wurtzite CdSe in P6$_{3}$mc, No. 186
functional: PBEsol
volume per atom: 28 Å^3/atom
observed: volume 28.05 Å³/atom (diffraction)

PdPtGeSi in Pmn2$_{1}$, No. 31, (100)-oriented surface, 3.6 Å film
functional: r2SCAN
remark: doubtful
workfunction: 5.0 eV

ordered PbSe$_{0.6}$Te$_{0.4}$ in C2/m, No. 12, (110)-oriented surface, 8.3 Å film
functional: PET-MAD-S 1.6 (machine-learned potential)
surface energy γ: 0.4 J/m2

Co2Cu in I4/mmm, (100) surface, 3.8 Å film
functional: PW91
net magnetic moment μ: 1.3 μ_B/atom

AgAu in R$\bar{3}$m, No. 166, (11$\bar{2}$0)-oriented surface, 4.4 Å film
functional: PBE
average nearest-neighbor distance ⟨d$_{NN}$⟩: 2.885 Å
geometric slab thickness excluding atomic radii: 2.873 Å
minimum interatomic distance: 2.866 Å

CSi$_{2}$N$_{4}$ in P2$_{1}$/m, No. 11
functional: HSE06@PBE
calculated direct band gap: 3.960 eV

SnIn$_{7}$Sb$_{6}$As$_{2}$ in Fmm2, No. 42, close pair
functional: PBE
remark: doubtful
total spin magnetic moment of the cell: 0.497 Bohr magnetons
largest local spin magnetic moment μ$_{spin}$: 0.035 Bohr magnetons
defect–defect interaction energy (negative if attractive): 0.370 eV

NbS$_{2}$, neutral niobium on the sulfur site (NbS) in a sheet, 36-atom cell
functional: optB88-vdW
density of states within about 0.4 eV of the Fermi energy: 0.601 states/eV per atom

HfZr$_{2}$SiO$_{8}$ in Cmmm, No. 65, niobium substituting for hafnium (NbHf), 1 in 4
functional: vdW-DF-C09
total spin magnetic moment of the cell: 1 Bohr magnetons
largest local spin magnetic moment μ$_{spin}$: 0.747 Bohr magnetons

Si$_{2}$CGe in P3m1, No. 156, gallium substituting for silicon (GaSi) (next to 1 Ge and 3 Si), 5.56% Ga
functional: PBE
unit cell dimension a: 3.518 Å
c-axis length: 6.002 Å
mean distance between the dopant and its 4 nearest neighbours: 2.340 Å
relative change in mean atomic volume: -0.083 %

InSc$_{2}$Y$_{2}$N$_{5}$ in C2/m, No. 12
functional: PBE
ΔE$_{f}$: -1.3 eV atom⁻¹

YPbPS, (110) film, about 12 Å thick (on the ordered crystal's own axes)
functional: PBE
remark: doubtful
density of states within about 0.2 eV of the Fermi energy: 0.071 states/eV per atom

Ge2ZrTiO8 in P2
functional: PBE
calculated bandgap energy: 2.5 eV

Fe2Pt3PdNi2 in Cmmm, Co substituting for Fe, 12.5% Co
functional: PBE
unit cell dimension a: 7.338 Å
cell length b: 7.704 Å
c-axis length: 3.873 Å
mean distance between the dopant and its 12 nearest neighbours: 2.683 Å
relative change in mean atomic volume: -0.281 %

HfZrC2 in P4/mmm
functional: TPSS
density of states within about 0.4 eV of the Fermi energy: 0.147 states/eV per atom

SiO$_{2}$ in Ima2, No. 46, neutral oxygen vacancy defect (VO) (site 3 of 3), 36-atom cell, Si-rich
functional: PBEsol
formation energy E$_{f}$: 1.1 eV